Computed values

PBE run on HfNbC2 (hafnium niobium carbide) in P4/mmm (remark: without LO-TO splitting) finished: top zone-centre optical mode = 619 cm⁻¹
PBEsol run on TlSbI4 in Cmmm finished: reciprocal of the direction-averaged inverse hole effective mass = 0.332 m_e
PBE run on Sr2PbMoO6 (strontium lead molybdenum oxide) in Fm-3m (remark: doubtful: it includes the strain energy of another functional's geometry) finished: heat of formation = -2.0 eV atom⁻¹
PET-MAD-S 1.6 (machine-learned potential) run on GaAl7N8 in Pmm2, +1.5% uniaxial strain along [001] finished: average volume per atom = 11 Å³/atom
PBEsol run on Hg2PBr, two-dimensional (2D) nanosheet (remark: without LO-TO splitting) finished: top zone-centre optical mode = 290 cm⁻¹
HSE06@PBE run on Ge2NCl, two-dimensional (2D) nanosheet finished: valence band maximum below the vacuum level = 5.0 eV
EAM (force field) run on FePdNi intermetallic in Imm2, -1% [010] uniaxial strain finished: total energy per atom referenced to zero strain = 0.168 meV atom⁻¹, uniaxial stress σ (positive in tension) = -0.413 GPa
PBEsol run on SiGe5N8 in Pm, -3% biaxial strain in the (001) plane finished: calculated lowest direct bandgap = 2.680 eV
r²SCAN+rVV10 run on pyrite-type palladium diselenide, +3% biaxial strain parallel to (010), zero out-of-plane strain finished: average DOS within approximately ±0.4 eV of the Fermi level = 0.585 states/eV per atom, total energy per atom referenced to zero strain = 19.94 meV atom⁻¹, average in-plane stress (tensile positive) = 4.917 GPa
SCAN run on Sr2TiMnO6 (strontium titanium manganese oxide) in P4/mmm (remark: not the ground state) finished: max. atomic spin moment ms = 2.609 μB
PET-OMat-S (machine-learned potential) run on ScTi2V intermetallic in Pmm2 finished: average volume per atom = 18 Å³/atom
PET-MAD-S 1.6 (machine-learned potential) run on BaPtSi3 in I4mm, -1.5% uniaxial strain along [001] finished: softest optical mode frequency at q = 0 (negative if unstable) = 116.2 cm⁻¹
MACE-MPA-0 (machine-learned potential) run on LiAg3Rh2O6 (lithium silver rhodium oxide) in C2/m, +1.5% [001] uniaxial strain finished: total energy per atom referenced to zero strain = 1.314 meV atom⁻¹, uniaxial stress σ (positive in tension) = 2.197 GPa
PBE+D3(BJ) run on ordered ZnSe0.8Te0.2 in I-4m2, -2% (100) biaxial strain finished: total energy per atom referenced to zero strain = 6.760 meV atom⁻¹, average in-plane stress (tensile positive) = -2.262 GPa
PBE run on rutile MgF2 in P42/mnm, +0.8% biaxial strain in the (001) plane finished: total energy per atom referenced to zero strain = 0.477 meV atom⁻¹, average in-plane stress (tensile positive) = 1.364 GPa
PBEsol run on vacancy-ordered double perovskite Cs2SnCl6 in Fm-3m, -3% biaxial strain in the (001) plane finished: calculated lowest direct bandgap = 2.388 eV [measured: unstrained Cs2SnCl6 (Fm-3m): optical gap = 4.39 eV (powder, UV-vis absorption edge)]
rVV10 run on SnZnTiTe4 (tin zinc titanium telluride) in R3m finished: heat of formation = -0.4 eV atom⁻¹
PBE+D3(BJ) run on BiSb3SeTe5 in R3m, +1.5% [001] uniaxial strain finished: average volume per atom = 31 Å³/atom
PET-OMat-S (machine-learned potential) run on Pd2GeSi in Pmc21 finished: softest optical mode frequency at q = 0 (negative if unstable) = 79.51 cm⁻¹
PET-OMat-S (machine-learned potential) run on KCoO2 in Cmme, +1% biaxial strain in the (110) plane finished: average volume per atom = 15 Å³/atom [measured: unstrained KCoO2 (P4/nmm): volume = 14.36 Å³/atom (diffraction)]
RPBE run on alpha-Sn in Fd-3m, -0.5% biaxial strain in the (111) plane finished: average DOS within approximately ±0.2 eV of the Fermi level = 0.038 states/eV per atom
PBEsol run on In2Al2As3Bi in Pm finished: heat of formation = -0.2 eV atom⁻¹
PBEsol run on TaVS5 in I4mm finished: average DOS within approximately ±0.2 eV of the Fermi level = 0.582 states/eV per atom
LAK run on layered perovskite MoSr2O4, 4 GPa finished: average volume per atom = 14 Å³/atom
PBEsol run on 2H-silicon carbide, sheared by +1.12% between the [0001] and [1-100] axes finished: calculated lowest direct bandgap = 3.860 eV [measured: unstrained SiC (3C, F-43m): smallest direct gap = 6.0 eV (298 K)]
PBEsol run on rutile titanium dioxide, sheared by +5.4% between the [110] and [001] axes (remark: without LO-TO splitting) finished: top zone-centre optical mode = 797 cm⁻¹ [measured: unstrained TiO2 (rutile, P42/mnm): highest zone-centre phonon = 826 cm⁻¹ (single crystal, B2g mode)]
LAK run on HfGeO4 in I-4m2 finished: calculated Eg = 3.9 eV
PET-OMat-S (machine-learned potential) run on CdNiS2 (cadmium nickel sulfide) in Fd-3m finished: heat of formation = -0.3 eV atom⁻¹
MACE-MPA-0 (machine-learned potential) run on TaCaB4C4 in P4/m finished: VRH shear modulus G = 72.20 GPa, VRH Young's modulus = 194.0 GPa, elastic stiffness constant C11 = 585.0 GPa, elastic stiffness constant C12 = 312.9 GPa, elastic stiffness constant C13 = 50.86 GPa, elastic stiffness constant C33 = 214.0 GPa
EAM (force field) run on TiAl in P-6m2 (remark: without LO-TO splitting) finished: top zone-centre optical mode = 413 cm⁻¹
SCAN run on Al4TeSeO2 in Fmm2 (remark: doubtful: it includes the strain energy of another functional's geometry) finished: heat of formation = -1.0 eV atom⁻¹
GW (G0W0@PBEsol) run on ordered In0.75Ga0.25P in P-43m finished: calculated Eg = 1.3 eV [measured: In0.75Ga0.25P (P63mc): band gap = 1.6 eV (nanostructure, 10 K, photoluminescence assigned to band-to-band emission)]